DFT results

CsOH (space group Cmc21, #36)
functional: G0W0 with spin-orbit coupling
theoretical band gap: 6.73 eV

GeAs (space group R3m)
functional: optB86b-vdW
theoretical band gap: 0.00 eV
experiment: GeAs (monoclinic layered, C2/m): band gap = 0.8 eV (single crystal, 77 K, scanning tunnelling spectroscopy)

CaPb4(PO4)3(OH) (space group P63, #173)
functional: HSE06 hybrid DFT
theoretical band gap: 5.16 eV

Li5ON (space group R3m, #160)
functional: HSE06+D3
theoretical band gap: 1.83 eV

BeAl2Po4 (space group I-4, #82)
functional: G0W0 with spin-orbit coupling
theoretical band gap: 1.17 eV

sodium beryllium nitride (NaBeN) (space group P4/nmm, #129)
functional: HSE06 hybrid DFT
theoretical band gap: 3.67 eV

PdIBr (space group P21/c)
functional: HSE06 hybrid DFT
theoretical band gap: 1.61 eV

TlIBr2 (space group R-3m, #166)
functional: DD-r2SCANH with spin-orbit coupling
theoretical band gap: 2.52 eV

Dy4Pd5Bi4 intermetallic (space group P-43m, #215)
functional: r2SCAN meta-GGA
remark: 4f levels left out
theoretical band gap: 0.00 eV

K3NaSr4Bi4 (space group P-3m1)
functional: HSE06 with spin-orbit coupling
theoretical band gap: 0.18 eV

B2O3 (space group Fdd2)
functional: HSE06 hybrid DFT
theoretical band gap: 7.51 eV
experiment: B2O3 (α, hexagonal, P3121): band gap = 9.0 eV

strontium gold hydride (Sr2AuH3) (space group P-3m1, #164)
functional: HSE06 hybrid DFT
theoretical band gap: 0.67 eV

Sr2CaSb2 (space group P-3m1)
functional: r2SCAN meta-GGA
theoretical band gap: 0.72 eV

TlGeI2Cl (space group Pc, #7)
functional: HSE06 hybrid DFT
theoretical band gap: 1.52 eV

lead zirconium titanium oxide (Pb2ZrTiO6) (space group I4mm, #107)
functional: an optimally tuned hybrid with spin-orbit coupling
theoretical band gap: 3.29 eV

sodium nickel rhodium germanide (Na2NiRhGe2) (space group P-4m2, #115)
functional: r2SCAN meta-GGA
theoretical band gap: 0.00 eV

magnesium zirconium nitride (MgZrN2) (space group R-3m, #166), start: r²SCAN
functional: GW (G0W0@r2SCAN)
theoretical band gap: 2.15 eV

Hf3Al2 intermetallic (space group P42/mnm, #136)
functional: r2SCAN meta-GGA
theoretical band gap: 0.00 eV

thallium scandium telluride (TlSc5Te8) (space group C2/m, #12)
functional: HSE06 hybrid DFT
theoretical band gap: 1.00 eV

CuHgSeCl (space group Pmc21, #26)
functional: r2SCAN+D4
theoretical band gap: 0.91 eV

lithium cadmium antimonide (LiCdSb2) (space group P4/mmm, #123)
functional: r2SCAN meta-GGA
theoretical band gap: 0.00 eV

Cu3BO3 (space group R32, #155)
functional: HSE06 hybrid DFT
theoretical band gap: 1.18 eV

cesium rubidium lutetium fluoride (CsRb2LuF6) (space group P21, #4)
functional: r2SCAN meta-GGA
theoretical band gap: 6.03 eV

zinc indium sulfide (Zn3In2S6) (space group P2/m, #10)
functional: HSE06 hybrid DFT
theoretical band gap: 2.80 eV
experiment: Zn3In2S6 (hexagonal): optical gap = 2.88 eV (77 K)

LiInGeS4 (space group Pc, #7)
functional: DD-r2SCANH with spin-orbit coupling
theoretical band gap: 4.21 eV

Ca3Sc5Al4 intermetallic (space group P4/mmm, #123)
functional: GGA-PBEsol
theoretical band gap: 0.00 eV

Ca2Rh3Bi intermetallic (space group R-3m, #166)
functional: r2SCAN meta-GGA
theoretical band gap: 0.00 eV

BaHI (space group P4/nmm, #129)
functional: HSE06+D3
theoretical band gap: 3.43 eV

lead thorium oxide (Pb2ThO4) (space group P-3m1, #164)
functional: HSE06 hybrid DFT
theoretical band gap: 3.48 eV

cesium mercury aluminum telluride (CsHgAlTe3) (space group C2/m, #12)
functional: r2SCAN+rVV10
theoretical band gap: 1.36 eV

NaTiO(PO4) (space group P21/c)
functional: HSE06 hybrid DFT
theoretical band gap: 4.89 eV

cesium tin chloride (CsSnCl3) (space group R-3c, #167)
functional: HSE06 hybrid DFT
theoretical band gap: 1.39 eV
experiment: CsSnCl3 (phase not stated): optical gap = 2.88 eV (optical transmission)